First-principles data

ZrGeTe<sub>4</sub> [#36], after r2SCAN+rVV10 structural relaxation | G0W0@HSE06 | theoretical lowest direct bandgap 1.01 eV
thallium mercury sulfide (Tl<sub>2</sub>Hg<sub>3</sub>S<sub>4</sub>) [#15] | r2SCAN+D4 | theoretical lowest direct bandgap 2.07 eV
Ag<sub>3</sub>PO<sub>4</sub> [#218], structure from r2SCAN relaxation | r2SCANh | theoretical lowest direct bandgap 1.59 eV
Ba3Ta2Se9 [P21/c], on the r2SCAN+rVV10 structure | G0W0@HSE06 | theoretical lowest direct bandgap 2.39 eV [observed: band gap 1.6 eV (monoclinic Ba3TM2Se9 type, powder, 298 K, UV-vis diffuse reflectance)]
alpha-Na<sub>3</sub>PS<sub>4</sub> | HSE | theoretical lowest direct bandgap 3.44 eV [observed: band gap 4.05 eV (powder, UV-vis diffuse reflectance)]
GaSm<sub>4</sub>SbS<sub>9</sub> [#41] | PBE0 (remark: 4f levels left out) | theoretical lowest direct bandgap 3.81 eV [observed: band gap 2.23 eV (orthorhombic)]
chalcopyrite LiInTe2 [I-42d], on the r2SCAN+rVV10 structure | mBJ | theoretical lowest direct bandgap 2.21 eV [observed: band gap 1.46 eV (chalcopyrite)]
BiO(IO3) [Pca21], on the r2SCAN+rVV10 structure | QSGW | theoretical lowest direct bandgap 4.99 eV